TiZrSr2O6 (Fm-3m); PW91 (remark: doubtful: it includes the strain energy of another functional's geometry); formation energy: -3.22 eV per atom
Ta2PdS6 (C2/m), sheet, 2 layers; rSCAN; density of states within about 0.2 eV of the Fermi level: 0.110 states/eV per atom
PbTe (P6_3/mmc); r2SCAN meta-GGA; volume: 35.5 Å³ per atom [observed: PbTe (Fm-3m): volume = 33.60 Å³/atom (diffraction)]
In2CS (R3m); PET-OMat-S (machine-learned potential) (remark: without LO-TO splitting); highest zone-center phonon frequency: 504 cm⁻¹
Zn2HgCdS4 (010) surface (Cm), 3.9 Å film; HSE06@PBE; computed band gap: 3.45 eV
W2Se3S (Cm); r²SCAN+D3(BJ); hole mass (harmonic mean over directions): 0.788 m_e
ZrGeO4 (I41/a), neutral Zr vacancy, 24-atom cell, from the pure elements; DFT-LDA (remark: doubtful: it includes the strain energy of another functional's geometry); formation energy: 17.85 eV
Na2TaNbO6 (R3); GGA-PBE; bulk modulus: 114 GPa
NbAs (100) surface (I4_1md), 6.9 Å film; rev-vdW-DF2; work function: 4.81 eV
ordered GeS0.5Se0.5 (P2_1/m), freestanding sheet, 1 layer; rev-vdW-DF2; electron affinity: 3.48 eV
ordered In2S2.5Se0.5 (100) surface (C2), 14.6 Å film; vdW-DF-cx; computed smallest direct gap: 0.503 eV
BN (P-6m2), freestanding sheet, 2 layers; GGA-PBE; computed smallest direct gap: 4.511 eV [observed: BN (hexagonal (h-BN), P63/mmc): smallest direct gap = 6.4 eV (film, 300 K, photocurrent spectroscopy)]